manganese selenogallate (MnGa$_{2}$Se$_{4}$) (I$\bar{4}$), -3.6% biaxial strain in the (001) plane, other dimensions held
functional: DFT-r2SCAN
remark: without LO-TO splitting
highest zone-center phonon frequency: 268 cm-1
measured: unstrained MnGa2Se4 (I-4): highest zone-centre phonon = 255.3 cm⁻¹ (single crystal, 295 K, polarised Raman)